Calculations on wurtzite manganese(II) sulfide with Boltzmann equation in r²SCAN (remark: without scattering by spins) yield a κph anisotropy ratio (max/min, 300 K, r2SCAN-BTE) of 1.05, a worst-direction phonon thermal conductivity kph at 300 K (Boltzmann transport, r2SCAN) of 16.51 W/m·K and an isotropic average of the lattice thermal conductivity at 300 K at the r2SCAN level of 16.8 W/m·K.
With Boltzmann equation in r²SCAN+rVV10, we obtain for tetragonal ordered Cs₂CdGe₀.₅Si₀.₅Te₄ (space group P4̄2m) a κph anisotropy ratio (max/min, 300 K, r2SCAN-BTE) of 2.06, a worst-direction phonon thermal conductivity kph at 300 K (Boltzmann transport, r2SCAN) of 0.62 W/m·K, a mode-averaged phonon linewidth normalized by frequency at 300 K in r2SCAN with van der Waals corrections of 2.6 % and a κl,avg (300 K, phonon BTE, r2SCAN) of 0.84 W/m·K.
Calculations on trigonal Al₇Sn₂GeSiSb₇ (space group P3m1) with Boltzmann equation in r²SCAN+rVV10 yield a κph anisotropy ratio (max/min, 300 K, r2SCAN-BTE) of 1.32, a worst-direction phonon thermal conductivity kph at 300 K (Boltzmann transport, r2SCAN) of 30.64 W/m·K, an average phonon linewidth-to-frequency ratio at 300 K from the Boltzmann transport equation with r2SCAN of 0.25 % and a mean phonon thermal conductivity κph at 300 K calculated using r2SCAN with van der Waals corrections of 37.1 W/m·K.
With Boltzmann equation in r²SCAN, we obtain for hexagonal vanadium monoselenide (space group P6₃/mmc) (remark: without scattering by spins) a κph anisotropy ratio (max/min, 300 K, r2SCAN-BTE) of 1.56, a worst-direction phonon thermal conductivity kph at 300 K (Boltzmann transport, r2SCAN) of 15.30 W/m·K and an isotropic average of the lattice thermal conductivity at 300 K at the r2SCAN level of 18.2 W/m·K.
With Boltzmann equation in r²SCAN, we obtain for hafnon (hafnium silicate) a κph anisotropy ratio (max/min, 300 K, r2SCAN-BTE) of 1.15, a worst-direction phonon thermal conductivity kph at 300 K (Boltzmann transport, r2SCAN) of 19.34 W/m·K, a r2SCAN average phonon linewidth-to-frequency ratio at 300 K of 1.0 % and a κl,avg (300 K, phonon BTE, r2SCAN) of 20.31 W/m·K. In the lab, it shows a thermal conductivity of 11 W/(m K) (polycrystal, 295 K).
With Boltzmann equation in r²SCAN, we obtain for YWB4 (space group P6/mmm) (remark: without scattering by electrons; metallic, and in good metals electrons carry most of the heat; the lattice part leaves out scattering by electrons, so may be too high) a κph anisotropy ratio (max/min, 300 K, r2SCAN-BTE) of 3.00, a worst-direction phonon thermal conductivity kph at 300 K (Boltzmann transport, r2SCAN) of 15.82 W/m·K and an isotropic average of the lattice thermal conductivity at 300 K at the r2SCAN level of 36.9 W/m·K.
With Boltzmann equation in r²SCAN+rVV10, we obtain for tetragonal In₂AlSb₃ (space group I4̄m2) a κph anisotropy ratio (max/min, 300 K, r2SCAN-BTE) of 1.70, a worst-direction phonon thermal conductivity kph at 300 K (Boltzmann transport, r2SCAN) of 8.02 W/m·K, a mode-averaged phonon linewidth normalized by frequency at 300 K in r2SCAN with van der Waals corrections of 0.8 % and a κl,avg (300 K, phonon BTE, r2SCAN) of 11.76 W/m·K.
Calculations on monoclinic Mn₃GeO₈ (space group Pm) with Boltzmann equation in r²SCAN (remark: without scattering by spins) yield a κph anisotropy ratio (max/min, 300 K, r2SCAN-BTE) of 2.42, a worst-direction phonon thermal conductivity kph at 300 K (Boltzmann transport, r2SCAN) of 27.23 W/m·K and an isotropic average of the lattice thermal conductivity at 300 K at the r2SCAN level of 40.7 W/m·K.